According to DFT (PBEsol), Sn2Cu2NiCo3 (Fmmm, #69) has a density of states N(E) averaged over approximately E_F ± 0.4 eV of 1.036 states/eV per atom, a spin polarisation near the Fermi level of -36.36 %, a polycrystalline shear modulus in the Voigt-Reuss-Hill approximation of 73.67 GPa, an E_VRH of 194.5 GPa, a highest Γ-point phonon frequency of the simulation cell of 274.1 cm-1 and a maximum site-projected spin moment of 0.649 μ_B.
According to HSE06 hybrid DFT, CdAsO2Cl (P21/m) has a theoretical E_g (direct) of 3.959 eV.
According to DFT (PBEsol), Ga3BP3As (Amm2, #38) has a lowest optical-branch frequency at the BZ center (negative for an imaginary mode) of 76.21 cm-1.
At the HSE06 hybrid DFT level, ordered HgS0.4Se0.4Te0.2 (R3m, #160) shows an atomic volume of 29.2 Å³/atom.
At the r2SCAN meta-GGA level, Pt4RhFe (Amm2, #38) (lattice fixed to that of FeRhNi4) shows a magnetic moment of 0.76 μB per atom.
According to DFT (PBEsol), Zn2KBSe3Cl2 (R32, #155) (remark: without LO-TO splitting) has a highest-frequency Γ mode without LO–TO splitting of 748 cm-1.
According to OFR2, HgNi7 (Fm-3m, #225) has a density of states N(E) averaged over approximately E_F ± 0.2 eV of 1.292 states/eV per atom, a spin polarisation near the Fermi level of -72.51 % and a maximum site-projected spin moment of 0.621 μ_B.
At the HSE06 hybrid DFT level, Sc2Pd3Pt (R-3m) (on the lattice of Sc2Co3Pt) shows a lowest optical-branch frequency at the BZ center (negative for an imaginary mode) of -115.3 cm-1.
According to r2SCAN meta-GGA, ordered NaBr0.5Cl0.5 (P4/nmm, #129) (4/4 SL) has a mass density of 2.790 g/cm3, a nearest-neighbor distance averaged over all atoms of 2.813 Å, a unit-cell parameter a of 4.086 Å, a c-axis length of 23.01 Å, a mean separation ⟨d⟩ between bromine and its 6 closest neighbors of 2.919 Å and a mean separation ⟨d⟩ between chlorine and its 6 closest neighbors of 2.850 Å.
At the r2SCAN meta-GGA level, ferroelectric NbLiO3 (R3c, #161) (at 6 gigapascals) shows a (V − V_0)/V_0 of -4.413 %.
According to DFT (PBEsol), ordered Ag2ZrSe1.5S1.5 (Cm, #8) has a formation enthalpy of -0.74 eV per atom.
At the r2SCAN meta-GGA level, SnCuHf (P6_3mc, #186) (ε_[1-100] = -1%, uniaxial) shows a unit-cell parameter a of 4.416 Å, a c-axis length of 6.452 Å, a mass density of 10.92 g/cm3, a nearest-neighbor distance averaged over all atoms of 2.660 Å, a d_min(Sn–first shell) of 2.590 Å and a longest Sn bond length in the first coordination shell of 3.052 Å. Experiment gives unstrained SnCuHf (P63mc) a = 4.437, c = 6.387 Å (polycrystal, powder X-ray diffraction).
According to PET-OMat-S (machine-learned potential), Al4PNSb2 (P-4m2) has an atomic volume of 21.4 Å³/atom.
At the PET-OMAD-S (machine-learned potential) level, Cu3AsSe4 (I-42m) (+1.6% uniaxial strain along [001]) shows an atomic volume of 21.0 Å³/atom.
According to r2SCAN meta-GGA, NiNa2O2 (P-3m1, #164) has a mass density of 3.170 g/cm3, a nearest-neighbor distance averaged over all atoms of 2.125 Å, a unit-cell parameter a of 3.103 Å, a c-axis length of 8.583 Å and an average distance from the Na site to its 4 nearest neighbors of 2.389 Å.
According to GW (G0W0 from PBEsol), PbZnSr2Te4 (P2/m, #10) has a theoretical VBM–CBM gap of 1.20 eV.
According to rev-vdW-DF2, FrNaCuPo2 (I-4m2) (remark: doubtful: it includes the strain energy of another functional's geometry) has a formation enthalpy of -0.38 eV per atom.
At the MACE-MPA-0 (machine-learned potential) level, MgMn2Hg2Te5 (Imm2) (remark: not the ground state) shows a lowest optical-branch frequency at the BZ center (negative for an imaginary mode) of 24.29 cm-1.
According to optPBE-vdW, Ti2Cu (Fmmm) has a density of states N(E) averaged over approximately E_F ± 0.4 eV of 0.850 states/eV per atom.
According to r2SCAN meta-GGA, BaSr3Hg4In4 (Pm) has an avg. 1NN shell distance (Hg site) of 3.007 Å.
According to LDA (VWN), Au4V (I4/mmm, #139) ((001) in-plane biaxial strain of -3%) has a density of states N(E) averaged over approximately E_F ± 0.2 eV of 0.588 states/eV per atom.
At the r2SCAN meta-GGA level, BaAuAs2 (Cmcm) shows a density of states N(E) averaged over approximately E_F ± 0.2 eV of 0.337 states/eV per atom.
According to GFN1-xTB (tight binding), rutile (TiO2) (shear strain of +3.6% between the [110] and [001] directions) has an energy relative to the unstrained structure of 3.850 meV per atom and a tangential stress of 3.704 GPa.
According to r2SCAN meta-GGA, AgPdN2 (P6_3/mmc, #194) has an atomic volume of 12.6 Å³/atom.